[WC] Ni₄MgGe (P-6m2): volume = 11.8 Å³ per atom
[r²SCAN] CaTiO₂Te (P3m1): volume = 16.5 Å³ per atom
[LDA] TiCu (Amm2): volume = 13.5 Å³ per atom [lab value: TiCu (P4/mmm): volume 14.08 Å³/atom (diffraction)]
[MACE-MPA-0 (machine-learned potential)] YTiO₃ (R-3c): volume = 11.8 Å³ per atom [lab value: YTiO3 (Pnma): volume 11.55 Å³/atom (293 K, diffraction)]